YGa2N3 (P-3m1) / rSCAN / me* 0.34 m₀
Mg3Na2P2S (P4/mmm), in the unit cell of Mg3Ag2P2S / DFT (PBEsol) / electronic DOS in a window of about ±0.2 eV centered on the Fermi energy 0.227 states/eV per atom
NaHg2 (P6/mmm) / LAK / volume 29.8 Å^3/atom; vs experimental value: volume = 23.58 Å³/atom (diffraction)
MgSnSe2 (Pmn21) / HSE06@PBE (remark: doubtful: the cell's symmetry or starting geometry may have kept it from a lower structure) / calculated Eg (direct) 1.426 eV
ordered Ga0.75Al0.25 (I4/mmm), under 8 GPa pressure / DFT (PBE) / lattice parameter a 4.047 Å / lattice parameter c 8.009 Å / density 5.979 g/cm3 / average nearest-neighbor distance ⟨dNN⟩ 2.847 Å / shortest Al–neighbor distance in the first coordination shell 2.847 Å / maximum first-shell bond length around aluminum 2.862 Å
ZnSnO2 (P4mm) / DFT (r2SCAN) (remark: doubtful) / directionally averaged hole effective mass (harmonic mean) 1.023 m₀
Hf2Si3C5 (R3m) / DFT (r2SCAN) (remark: doubtful: it includes the strain energy of another functional's geometry) / E_form -0.18 eV/atom
PtPdCo2 (Pmmm) / DFT (PBE) / electronic DOS in a window of about ±0.2 eV centered on the Fermi energy 1.205 states/eV per atom / mean carrier speed at the Fermi energy 2.930 10⁵ m/s / spin polarization P close to the Fermi level -70.77 % / maximum local spin moment 1.911 Bohr magnetons
Mn6AlSnC2 (P4/mmm) / LDA (VWN) / net magnetization 0.67 μ_B/atom
NiAs-type chromium antimonide, ferromagnetic configuration / SCAN / electronic DOS in a window of about ±0.4 eV centered on the Fermi energy 0.427 states/eV per atom / spin polarization P close to the Fermi level 50.22 % / maximum local spin moment 3.163 Bohr magnetons; vs experimental value: CrSb (NiAs type, P63/mmc): ordered moment = 2.8 μB (for Cr, neutron diffraction)
YAuOS (P3m1) / DFT (PBEsol) / volume 22.2 Å^3/atom
KAlTe2 (I4/mcm), biaxial ε∥ = +2%, (001) plane / BLYP+D3 / calculated Eg (direct) 1.790 eV
Ga8As7P (P3m1), -2.4% biaxial strain in the (0001) plane / HSE06@PBE / calculated band gap 1.48 eV
ThPt2Ge2 (P4/nmm), biaxial ε∥ = +2%, (001) plane / DFT (PBEsol) / volume 19.0 Å^3/atom
ordered Zr0.5Ti0.5Ge (Amm2), biaxial ε∥ = -2%, (001) plane / PET-MAD-S 1.6 (machine-learned potential) / volume 17.1 Å^3/atom
Na2PtH6 (Fm-3m), biaxial ε∥ = +3%, (001) plane / HSE06@PBE / calculated Eg (direct) 5.231 eV
CoCu2Al (Immm) / DFT (PBEsol) / maximum first-shell bond length around copper 2.892 Å
hcp Ag (P63/mmc), started as hcp / LDA (VWN) / electronic DOS in a window of about ±0.2 eV centered on the Fermi energy 0.285 states/eV per atom
HfSSe (P3m1), -3% uniaxial strain along [0001] / HSE06@PBE / calculated Eg (direct) 2.428 eV
Ti2HfCN2 (P-3m1) / DFT (PBE) / E_form -1.49 eV/atom
copper / DFT (r2SCAN) / second-order elastic constant C44 92.64 GPa / polycrystalline Poisson's ratio ν (Hill average) 0.342 / longitudinal sound velocity vl (polycrystalline) 5.117 km/s / polycrystalline shear wave velocity 2.506 km/s / elastic Debye temperature θD 371.6 K; vs experimental value: C44 = 75.7 GPa (fcc), Poisson's ratio = 0.33 (fcc, polycrystal), longitudinal speed of sound = 4760 m/s (fcc), transverse speed of sound = 2.25 km/s (torsion wave in bar), Debye temperature = 347 K (compiled low-temperature limit)
magnesium titanate (R3m) / DFT (PBEsol) / lowest q = 0 optical phonon frequency ν_opt (minus sign if imaginary) -109.8 cm-1 / average high-frequency dielectric constant 5.103 / directionally averaged long-wavelength refractive index 2.259 / birefringence (ne − no) -0.155; vs experimental value: MgTiO3 (geikielite (hexagonal), R-3): refractive index = 2.19 (mean index)
ZrTiSi4 (F222), +1.6% biaxial strain in the (010) plane / MS2 / calculated band gap 0.00 eV
BeZn3Te4 (R3m) / DFT (PBEsol) / directionally averaged hole effective mass (harmonic mean) 0.224 m₀